{"compound": "MoNiSi4", "space_group": "R-3m", "system": "at 2.5 GPa", "method": "PBEsol", "V/N [Å3/atom]": 14.0}
{"compound": "Lu3Mn3Ga2Si", "space_group": "P-6", "system": "-1% biaxial strain in the (0001) plane", "method": "PBEsol", "magnetic moment per atom [μB per atom]": 0.85}
{"compound": "lithium silver tantalum oxide (LiAgTa2O6)", "space_group": "R3", "method": "PBE", "V/N [Å3/atom]": 11.8}
{"compound": "ordered Hf0.25Zr0.5Ti0.25O2", "space_group": "Cm", "system": "at 12 GPa", "method": "PW91", "electron band mass [m₀]": 0.87}
{"compound": "barium lead hafnium oxide (BaPbHf2O6)", "space_group": "P4/mmm", "system": "-3% biaxial strain in the (001) plane", "method": "PBE0@PBE", "calculated band-gap energy [eV]": 5.45}
{"compound": "α-cristobalite silica", "space_group": "P41212", "observed": "electronic permittivity 2.211 (in the basal plane)", "method": "PBEsol", "frequency of the lowest Γ-point optical mode (negative values denote imaginary frequencies) [cm^-1]": 43.92, "mean electronic dielectric constant ε∞": 2.252}
{"compound": "ordered W0.5Mo0.5S2", "system": "two-dimensional crystal, +1% biaxial strain in its plane", "method": "rev-vdW-DF2", "IP [eV]": 5.78}
{"compound": "barium indium silicide (BaIn4Si3)", "space_group": "P4/mmm", "system": "+1.6% uniaxial strain along [100]", "method": "revPBE", "V/N [Å3/atom]": 27.3}
{"compound": "lead zirconium iron oxide (Pb2ZrFeO6)", "space_group": "Fm-3m", "method": "PBE", "crystal density [g cm⁻³]": 8.600}
{"compound": "scandium iron aluminum oxide (Sc2FeAlO6)", "space_group": "P4/mmm", "system": "at 12 GPa", "method": "PBE", "cell length a [Å]": 3.594, "c-axis lattice parameter [Å]": 7.256, "crystal density [g cm⁻³]": 4.761, "average nearest-neighbor distance [Å]": 1.947, "mean bond length between the Sc site and its 12 nearest neighbours [Å]": 2.549}
{"compound": "ordered Cd0.5Hg0.5S", "space_group": "P3m1", "system": "+1.5% biaxial strain in the (0001) plane", "method": "LDA", "remark": "without LO-TO splitting", "highest optical phonon frequency at Γ [cm^-1]": 303}
{"compound": "AlB7N8", "space_group": "Imm2", "system": "at 6 GPa", "method": "GFN1-xTB (tight binding)", "V/N [Å3/atom]": 8.6}
{"compound": "Zr2GeO6", "space_group": "Immm", "system": "on the lattice of Zr2HfO6", "method": "PBEsol", "calculated lowest direct bandgap [eV]": 0.873}
{"compound": "NPV2", "space_group": "R-3m", "method": "PET-OMat-S (machine-learned potential)", "E_f [eV atom⁻¹]": -0.84}
{"compound": "PbCrO3", "space_group": "Pm-3m", "method": "LDA", "remark": "not the ground state", "V/N [Å3/atom]": 11.0}
{"compound": "WMoRuCo intermetallic", "space_group": "Pmmm", "method": "PET-OMat-S (machine-learned potential)", "frequency of the lowest Γ-point optical mode (negative values denote imaginary frequencies) [cm^-1]": 90.86}
{"compound": "GaSbSe3", "space_group": "Immm", "method": "MACE-MPA-0 (machine-learned potential)", "frequency of the lowest Γ-point optical mode (negative values denote imaginary frequencies) [cm^-1]": -83.88}
{"compound": "NiPd intermetallic", "space_group": "R-3m", "method": "LDA", "V/N [Å3/atom]": 12.4}
{"compound": "B2MnNiP2", "space_group": "Pm", "method": "PBEsol", "magnetic moment per atom [μB per atom]": 0.31}
{"compound": "scandium bismuth gallium oxide (ScBi2GaO6)", "space_group": "R3", "method": "SevenNet-l3i5 (machine-learned potential)", "remark": "without LO-TO splitting", "highest optical phonon frequency at Γ [cm^-1]": 637}
{"compound": "ordered SnS0.5Se0.5Te", "space_group": "P3m1", "method": "PBE+D3(BJ)", "remark": "doubtful: the result may have an error that comes from the set-up or the analysis", "Sn-site bond distance averaged over the first neighbor shell [Å]": 2.792}
{"compound": "palladium nickel germanide (PdNiGe2)", "space_group": "Pmc21", "system": "-1.5% uniaxial strain along [010]", "method": "PBEsol", "V/N [Å3/atom]": 14.4}
{"compound": "In3GaPSb3", "space_group": "Pmm2", "system": "on the lattice of In3GaAsSb3", "method": "PBEsol", "bulk modulus B0 [GPa]": 43}
{"compound": "ordered Mg0.5Cd0.5Te", "space_group": "P3m1", "system": "+0.75% biaxial strain in the (0001) plane", "method": "HSE06@PBE", "calculated lowest direct bandgap [eV]": 2.081}